Computed values

Formula, Symmetry, Case, experimental value, Method, Remark, Result
Cr3MnTe4, P2/m, -, -, PBEsol, -, DOS within ~0.2 eV of EF 0.613 states/eV per atom; spin polarization ratio near the Fermi energy 15.99 %; largest single-site spin moment (m_max) 3.736 μB
TiGeO4, Cmmm, (100) in-plane biaxial strain of +2%, -, PBE, without LO-TO splitting, ω_max(Γ) 737 cm⁻¹
Hg2SeTe, P3m1, -, -, Stillinger-Weber (force field), -, mean atomic volume 30.8 Å³ per atom
SnPbGe2Se4, Pm, "+2.25% (001) biaxial strain, out-of-plane dimension fixed", -, HSE03, -, computed band gap 0.98 eV
Ba2HfRuO6, P4/mmm, -, -, WC, not the ground state, magnetic moment 0.13 μ_B/atom
hcp Ag, P6_3/mmc, -, -, GFN1-xTB (tight binding), without LO-TO splitting, ω_max(Γ) 163 cm⁻¹
ZnCd3O4, I4mm, -, -, LDA, -, DOS within ~0.2 eV of EF 0.112 states/eV per atom
GeS, -, "2D form, -2% in-plane biaxial strain", -, PBE, -, ionization energy 4.80 eV
Pb2CoSe2Te, P3m1, -, -, MACE-MPA-0 (machine-learned potential), -, Voigt–Reuss–Hill shear modulus 15.48 GPa; Hill-averaged Young's modulus 41.84 GPa; elastic stiffness constant C11 76.14 GPa; elastic stiffness constant C12 26.72 GPa; elastic stiffness constant C13 41.61 GPa; elastic stiffness constant C33 51.95 GPa
HgSO4, F-43m, -, "HgSO4 (rhombic, Pmn21): density = 6.47 g/cm³ (293 K)", PBE, -, density 3.185 g/cm³; average nearest-neighbor distance 1.605 Å; unit-cell parameter a 8.521 Å; average distance from the Hg site to its 4 nearest neighbors 2.204 Å
D019 Ti3Al, -, (0001) in-plane biaxial strain of -0.75%, -, r2SCAN, -, minimum optical phonon frequency ω_min at the Γ point (imaginary modes negative) 157.7 cm⁻¹
SnGeSi4N8, Pm, (001) in-plane biaxial strain of +1.5%, -, GFN1-xTB (tight binding), -, energy difference ΔE with respect to the unstrained lattice 4.246 meV per atom; average in-plane stress (tensile positive) 3.895 GPa
W3MoS4Se4, Cm, (100) in-plane biaxial strain of +0.8%, -, LAK, -, computed band gap 0.98 eV
Li2CO3, C2/m, -, Li2CO3 (C2/c): formation enthalpy = -1215.9 kJ/mol (298 K), SevenNet-0 (machine-learned potential), -, formation energy from the elements -1.85 eV/atom
VNCl, Cmmm, -, -, PBE, without LO-TO splitting, ω_max(Γ) 753 cm⁻¹
MoWNi, P3m1, keeping the MoCoNi lattice, -, PBEsol, -, basal-plane resistivity scaling figure of merit (ρ0λ) 4.614 10⁻¹⁶ Ω m²; ρλ along the c-axis 15.59 10⁻¹⁶ Ω m²
CaSrZr2O6, P4/mmm, -, -, SevenNet-l3i5 (machine-learned potential), without LO-TO splitting, ω_max(Γ) 818 cm⁻¹
In3Ga2Sb5, R3m, (0001) in-plane biaxial strain of -1%, -, MACE-MPA-0 (machine-learned potential), -, energy difference ΔE with respect to the unstrained lattice 1.951 meV per atom; average in-plane stress (tensile positive) -0.940 GPa
NbPBr, P-6m2, (0001) in-plane biaxial strain of +1.5%, -, LDA, doubtful, DOS within ~0.2 eV of EF 0.430 states/eV per atom
PbCdI4, P3m1, -, -, PBE+D3(BJ), -, minimum optical phonon frequency ω_min at the Γ point (imaginary modes negative) 15.76 cm⁻¹; mean clamped-ion dielectric constant 5.859; long-wavelength refractive index n∞ averaged over polarisation directions 2.421
LiHNb2O6, R3, -, -, PBE, "doubtful: the k-points may have missed a band edge, or a crossing of bands", me* 1.79 m0
B2 AlNi, Pm-3m, -, "a = 2.88 Å (CsCl type, 298 K), density = 5.9 g/cm³ (B2)", PBE, -, unit-cell parameter a 2.893 Å; density 5.876 g/cm³; average nearest-neighbor distance 2.505 Å; shortest Ni–neighbor distance in the first coordination shell 2.505 Å; longest center-to-vertex distance in the Ni coordination polyhedron 2.505 Å
ScB3N4, P3m1, -, -, LDA, -, mean clamped-ion dielectric constant 7.158; long-wavelength refractive index n∞ averaged over polarisation directions 2.675
Y2GeSiO7, Cm, -, -, PBE, -, εs 10.4
K4HI3, P4/mmm, -, -, PBE+D3, -, formation energy from the elements -1.30 eV/atom
TiNiSi, F-43m, "-3.6% (110) biaxial strain, out-of-plane dimension fixed", -, PBE, without LO-TO splitting, ω_max(Γ) 387 cm⁻¹
Sb2Fe4O9, Cc, -, -, PBE+U, -, formation energy from the elements -1.72 eV/atom
Li2GeS3, Cc, -, -, SevenNet-0 (machine-learned potential), -, mean atomic volume 21.0 Å³ per atom
PtSTe, F-43m, -, -, PW91, -, mean atomic volume 25.9 Å³ per atom
goethite (HFeO2), Pnma, (001) in-plane biaxial strain of -0.75%, "unstrained HFeO2 (Pnma): volume = 8.55 Å³/atom (298 K, diffraction)", CHGNet 0.3.0 (machine-learned potential), not the ground state, mean atomic volume 8.9 Å³ per atom
Ga4AsSb3, R3m, (0001) in-plane biaxial strain of +4.5%, -, PBE+D3(BJ), -, mean atomic volume 29.5 Å³ per atom
GaAlAs2, P3m1, +1% biaxial strain in the (0001) plane, -, AM05, -, mean atomic volume 23.2 Å³ per atom